First-principles data

PBE+D3(BJ) run on Al1 B2 N2 P1 (Cm, monoclinic) finished: G_VRH = 50.21 GPa, isotropic Young's modulus in the Voigt–Reuss–Hill (VRH) scheme = 124.7 GPa, polycrystalline Poisson's ratio ν (Hill average) = 0.242, longitudinal wave velocity of the polycrystalline aggregate = 7.895 km s⁻¹, polycrystalline transverse sound velocity = 4.605 km s⁻¹
r²SCAN run on half-Heusler YNiBi (F-43m, cubic) finished: G_VRH = 54.64 GPa, isotropic Young's modulus in the Voigt–Reuss–Hill (VRH) scheme = 135.7 GPa, elastic stiffness c11 = 181.6 GPa, elastic stiffness c12 = 40.75 GPa, elastic stiffness c44 = 46.07 GPa
MACE-MPA-0 (machine-learned potential) run on lanthanum titanium vanadium oxide (La2TiVO6) (Fm-3m, cubic) finished: G_VRH = 76.87 GPa, isotropic Young's modulus in the Voigt–Reuss–Hill (VRH) scheme = 202.8 GPa, elastic stiffness c11 = 324.7 GPa, elastic stiffness c12 = 117.5 GPa, elastic stiffness c44 = 62.84 GPa
rigid-ion Morse (force field) run on magnesium cobalt oxide (MgCoO2) (P3m1, trigonal) (remark: not the ground state) finished: G_VRH = 31.43 GPa, isotropic Young's modulus in the Voigt–Reuss–Hill (VRH) scheme = 86.57 GPa, elastic stiffness c11 = 170.6 GPa, elastic stiffness c12 = 111.3 GPa, elastic stiffness c13 = 98.64 GPa, elastic stiffness c33 = 124.2 GPa
PET-OMat-S (machine-learned potential) run on hafnium vanadium nitride (HfVN2) (P-6m2, hexagonal) finished: G_VRH = 85.42 GPa, isotropic Young's modulus in the Voigt–Reuss–Hill (VRH) scheme = 225.5 GPa, polycrystalline Poisson's ratio ν (Hill average) = 0.320, longitudinal wave velocity of the polycrystalline aggregate = 6.063 km s⁻¹, polycrystalline transverse sound velocity = 3.119 km s⁻¹, Debye temperature from elastic wave velocities = 452.1 K
LDA run on beryllium magnesium oxide (Be3MgO4) (Pm, monoclinic) finished: G_VRH = 89.93 GPa, isotropic Young's modulus in the Voigt–Reuss–Hill (VRH) scheme = 233.4 GPa, polycrystalline Poisson's ratio ν (Hill average) = 0.298, longitudinal wave velocity of the polycrystalline aggregate = 10.13 km s⁻¹, polycrystalline transverse sound velocity = 5.436 km s⁻¹
MACE-MPA-0 (machine-learned potential) run on CsCl-type SiCo (Pm-3m, cubic) (remark: doubtful: the cell is unstable against strain in DFT) finished: G_VRH = 64.29 GPa, isotropic Young's modulus in the Voigt–Reuss–Hill (VRH) scheme = 178.4 GPa, elastic stiffness c11 = 297.8 GPa, elastic stiffness c12 = 246.4 GPa, elastic stiffness c44 = 116.6 GPa, polycrystalline Poisson's ratio ν (Hill average) = 0.387
PET-OMat-S (machine-learned potential) run on Ga5AlNAs5 (Pm) finished: G_VRH = 41.76 GPa, isotropic Young's modulus in the Voigt–Reuss–Hill (VRH) scheme = 104.1 GPa, polycrystalline Poisson's ratio ν (Hill average) = 0.247, Vickers hardness (empirical model) = 6.305 GPa, longitudinal wave velocity of the polycrystalline aggregate = 4.984 km s⁻¹, polycrystalline transverse sound velocity = 2.889 km s⁻¹
GGA-PBEsol run on Hf1 O4 Si1 (Cmmm, orthorhombic) finished: G_VRH = 138.0 GPa, isotropic Young's modulus in the Voigt–Reuss–Hill (VRH) scheme = 351.7 GPa, polycrystalline Poisson's ratio ν (Hill average) = 0.274, longitudinal wave velocity of the polycrystalline aggregate = 7.731 km s⁻¹, polycrystalline transverse sound velocity = 4.315 km s⁻¹; vs observed: Hf1 O4 Si1 (I41/amd): Young's modulus 297 GPa (powder, nanoindentation)
PET-OMat-S (machine-learned potential) run on C1 Si2 (P3m1, trigonal) finished: G_VRH = 74.58 GPa, isotropic Young's modulus in the Voigt–Reuss–Hill (VRH) scheme = 187.8 GPa, elastic stiffness c11 = 205.8 GPa, elastic stiffness c12 = 37.64 GPa, elastic stiffness c13 = 109.8 GPa, elastic stiffness c33 = 324.9 GPa
GFN1-xTB (tight binding) run on ordered AlP0.6As0.4 (R3m, rhombohedral) finished: G_VRH = 34.15 GPa, isotropic Young's modulus in the Voigt–Reuss–Hill (VRH) scheme = 87.93 GPa, elastic stiffness c11 = 122.7 GPa, elastic stiffness c12 = 46.67 GPa, elastic stiffness c13 = 37.79 GPa, elastic stiffness c33 = 130.2 GPa
GGA-PBEsol run on In2AlAs2Sb (P3m1) (remark: doubtful) finished: G_VRH = 14.21 GPa, isotropic Young's modulus in the Voigt–Reuss–Hill (VRH) scheme = 39.16 GPa, elastic stiffness c11 = 72.19 GPa, elastic stiffness c12 = 55.65 GPa, elastic stiffness c13 = 31.11 GPa, elastic stiffness c33 = 103.2 GPa
rigid-ion Morse (force field) run on ordered Mg0.4Zn0.6O (R3m, rhombohedral) finished: G_VRH = 34.54 GPa, isotropic Young's modulus in the Voigt–Reuss–Hill (VRH) scheme = 95.67 GPa, elastic stiffness c11 = 207.4 GPa, elastic stiffness c12 = 112.7 GPa, elastic stiffness c13 = 95.41 GPa, elastic stiffness c33 = 224.3 GPa
PET-OMAD-S (machine-learned potential) run on ordered In0.8Al0.2As (Cm, monoclinic) finished: G_VRH = 25.84 GPa, isotropic Young's modulus in the Voigt–Reuss–Hill (VRH) scheme = 66.98 GPa
PET-MAD-S 1.6 (machine-learned potential) run on B1 N4 Sc3 (I4/mmm, tetragonal) finished: G_VRH = 124.8 GPa, isotropic Young's modulus in the Voigt–Reuss–Hill (VRH) scheme = 307.4 GPa, elastic stiffness c11 = 281.6 GPa, elastic stiffness c12 = 80.24 GPa, elastic stiffness c13 = 131.3 GPa, elastic stiffness c33 = 600.9 GPa
MACE-MPA-0 (machine-learned potential) run on niobium cadmium antimonide (Nb2Cd3Sb4) (P-43m, cubic) finished: G_VRH = 15.70 GPa, isotropic Young's modulus in the Voigt–Reuss–Hill (VRH) scheme = 43.14 GPa, elastic stiffness c11 = 73.61 GPa, elastic stiffness c12 = 48.82 GPa, elastic stiffness c44 = 18.38 GPa, polycrystalline Poisson's ratio ν (Hill average) = 0.374
MACE-MPA-0 (machine-learned potential) run on ordered Sr3Sn0.5Ge0.5O (Imm2, orthorhombic) finished: G_VRH = 31.92 GPa, isotropic Young's modulus in the Voigt–Reuss–Hill (VRH) scheme = 78.18 GPa, polycrystalline Poisson's ratio ν (Hill average) = 0.225, longitudinal wave velocity of the polycrystalline aggregate = 4.388 km s⁻¹, polycrystalline transverse sound velocity = 2.614 km s⁻¹, Debye temperature from elastic wave velocities = 288.5 K
PET-OMat-S (machine-learned potential) run on Ga3 N1 P2 (P3m1, trigonal) finished: G_VRH = 51.87 GPa, isotropic Young's modulus in the Voigt–Reuss–Hill (VRH) scheme = 129.9 GPa, elastic stiffness c11 = 155.5 GPa, elastic stiffness c12 = 52.21 GPa, elastic stiffness c13 = 44.37 GPa, elastic stiffness c33 = 197.1 GPa
PET-OMat-S (machine-learned potential) run on Ti2TaNbCo8 (P3m1) finished: G_VRH = 89.04 GPa, isotropic Young's modulus in the Voigt–Reuss–Hill (VRH) scheme = 230.7 GPa, elastic stiffness c11 = 342.0 GPa, elastic stiffness c12 = 125.9 GPa, elastic stiffness c13 = 107.6 GPa, elastic stiffness c33 = 324.9 GPa
PBE+D4 run on ordered HgS0.5Se0.5 (P-4m2, tetragonal) (remark: doubtful) finished: G_VRH = 9.82 GPa, isotropic Young's modulus in the Voigt–Reuss–Hill (VRH) scheme = 27.70 GPa, elastic stiffness c11 = 72.67 GPa, elastic stiffness c12 = 34.16 GPa, elastic stiffness c13 = 47.32 GPa, elastic stiffness c33 = 59.15 GPa
PET-OMat-S (machine-learned potential) run on TiCrN2 (Fd-3m) finished: G_VRH = 111.1 GPa, isotropic Young's modulus in the Voigt–Reuss–Hill (VRH) scheme = 286.4 GPa, highest zone-center phonon frequency of the computed cell = 575.7 1/cm, total energy with respect to the P4/mmm-ordered phase = -0.350 meV/atom, polycrystalline Poisson's ratio ν (Hill average) = 0.289, longitudinal wave velocity of the polycrystalline aggregate = 8.030 km s⁻¹
PET-OMat-S (machine-learned potential) run on BaSe (Fm-3m), on the lattice of BaTe finished: G_VRH = 13.19 GPa, isotropic Young's modulus in the Voigt–Reuss–Hill (VRH) scheme = 29.98 GPa, elastic stiffness c11 = 26.83 GPa, elastic stiffness c12 = 7.19 GPa, elastic stiffness c44 = 16.08 GPa, polycrystalline Poisson's ratio ν (Hill average) = 0.136
PET-OMat-S (machine-learned potential) run on MgCdCu2O4 (P3m1) finished: G_VRH = 25.42 GPa, isotropic Young's modulus in the Voigt–Reuss–Hill (VRH) scheme = 70.85 GPa, elastic stiffness c11 = 141.0 GPa, elastic stiffness c12 = 92.10 GPa, elastic stiffness c13 = 88.36 GPa, elastic stiffness c33 = 189.7 GPa
SevenNet-l3i5 (machine-learned potential) run on ordered Ta0.4Nb0.6N (P-6m2, hexagonal) finished: G_VRH = 188.7 GPa, isotropic Young's modulus in the Voigt–Reuss–Hill (VRH) scheme = 477.0 GPa, elastic stiffness c11 = 556.1 GPa, elastic stiffness c12 = 248.8 GPa, elastic stiffness c13 = 152.5 GPa, elastic stiffness c33 = 828.5 GPa